crystal; space group; case; experiment; functional; remark; result
Nb4Ru; C2/m; (001) surface, 8.5 Å film; -; MACE-MPA-0 (machine-learned potential); -; surface energy 2.26 J/m²
PdSe6I2; -; As replacing Se (AsSe) (site 2 of 3) in a sheet, 1 in 24; -; HSE12s; -; "theoretical widest gap near the Fermi level 1.530 eV; theoretical gap between filled and empty levels 1.530 eV; net spin moment of the cell 1 μB; largest spin moment on one atom 0.414 μB"
Pb3SnSe3Te; No. 99; neutral Pb antisite on the Te site (PbTe), 32-atom cell, from the pure elements; -; PET-OMat-S (machine-learned potential); doubtful: it includes the strain energy of another functional's geometry; formation energy 1.68 eV
AgInSe2; R-3m; -; -; PBEsol; -; density of states within about 0.4 eV of the Fermi level 0.356 states/eV per atom
TaPd; No. 129; W replacing Ta (WTa), 1 in 16; -; PBEsol; -; substitution energy 1.12 eV
Ti3Fe2Ga; P4/mmm; (110) surface, 8.2 Å film; -; rMS-RPBEl; -; density of states within about 0.2 eV of the Fermi level 0.609 states/eV per atom
Y5Ta2O12; No. 12; -; -; MACE-MPA-0 (machine-learned potential); -; elastic Debye temperature 434.6 K
Nb2Cr3Co; No. 166; neutral Nb vacancy defect (VNb), 24-atom cell, from the pure elements; -; HSE06; doubtful: it includes the strain energy of another functional's geometry; formation energy 3.67 eV
Ba2Au6Ge3; P31m; neutral Ge vacancy, 33-atom cell; -; PBEsol; -; density of states within about 0.4 eV of the Fermi level 0.391 states/eV per atom
Ga4AlN5; No. 44; O replacing N (ON) (next to 4 Ga), 1 in 25; Al0.2Ga0.8N (alloy, P63mc): band gap 3.81 eV (film, photoluminescence peak); r²SCAN; -; "theoretical widest gap near the Fermi level 2.404 eV; theoretical gap between filled and empty levels 0.000 eV"
La3Pt2Zn4; No. 12; Cu replacing Pt (CuPt), 1 in 6; -; r²SCAN; -; substitution energy 2.04 eV
Sn3Si5; No. 115; Al replacing Sn (AlSn) (site 2 of 2), 1 in 12; -; HSE06; -; "theoretical widest gap near the Fermi level 0.632 eV; theoretical gap between filled and empty levels 0.000 eV"
Zr2Sn; No. 62; (100)-oriented surface, 5.9 Å film; -; HSE06; -; work function 3.83 eV
Zr3Ni2Si4; C2/m; neutral Si vacancy (3-fold site), 27-atom cell; -; r²SCAN+rVV10; -; density of states within about 0.4 eV of the Fermi level 0.474 states/eV per atom
Ta2WB6; No. 166; -; -; WC; -; volume 9.0 Å³ per atom
Co4PtNi8; No. 12; (100)-oriented surface, 7.8 Å film; -; HSE06; -; work function 4.10 eV
PtZnIn; -; slab cut parallel to the (110) plane, about 11 Å thick; -; HISS; -; theoretical band gap 0.00 eV
Sc2CoAl3; No. 194; neutral Co antisite on the Sc site (CoSc), 36-atom cell, from the pure elements; -; PET-OMat-S (machine-learned potential); -; formation energy 1.45 eV
Cs2PtF4Cl2; I4/mmm; Ba substituting for Cs, 1 in 8; -; PBEsol; doubtful; "net spin moment of the cell 0.331 μB; largest spin moment on one atom 0.035 μB"
MgFeRh4Al2; No. 123; Ga replacing Al (GaAl) (site 1 of 2), 1 in 8; -; r²SCAN+rVV10; -; "density of states within about 0.4 eV of the Fermi level 0.210 states/eV per atom; spin polarisation near the Fermi level 4.50 %; net spin moment of the cell 17.78 μB; largest spin moment on one atom 3.431 μB"
HfTe; No. 187; -; -; HSE06; -; density of states within about 0.4 eV of the Fermi level 0.136 states/eV per atom
CrRh3; No. 221; (311)-oriented surface, 5.6 Å film; -; r²SCAN; doubtful; theoretical band gap 0.00 eV
Ge8SSe3Te4; Pm; Bi substituting for Te (site 4 of 4), 1 in 8; -; r²SCAN+rVV10; -; substitution energy 1.09 eV
In3GaTe2Se2; Pm; -; -; rev-vdW-DF2; -; volume 31.7 Å³ per atom
MgAu4Zn2Al; No. 166; (10-10)-oriented surface, 5.2 Å film; -; r²SCAN; -; "mean distance to the nearest neighbour 2.560 Å; distance between the film's outermost nuclei 3.557 Å; shortest distance between two atoms 2.517 Å"
Sn4TeS7; No. 156; -; -; PET-OMat-S+D3(BJ) (machine-learned potential); -; formation energy -0.47 eV per atom
HfZrCSb; No. 164; (11-20)-oriented surface, 6.8 Å film; -; MACE-MPA-0 (machine-learned potential); -; surface energy 1.64 J/m²
Cu4MnSe4; No. 121; (001)-oriented surface, 16.7 Å film; -; PET-OMat-S (machine-learned potential); -; surface energy 0.52 J/m²
ScZr2Zn6; -; slab cut parallel to the (10-10) plane, about 13 Å thick ({11-20} on the underlying hexagonal axes); -; HISS; -; work function 4.55 eV
MgCd4O5; No. 82; -; -; HSE06; -; "theoretical widest gap near the Fermi level 1.639 eV; theoretical gap between filled and empty levels 1.639 eV"
In2AlN3; P-3m1; (11-20) surface, 9.4 Å film; -; r²SCAN; -; theoretical band gap 0.00 eV
BaHSeBr; No. 36; -; -; PBEsol; doubtful; electron effective mass 0.73 electron masses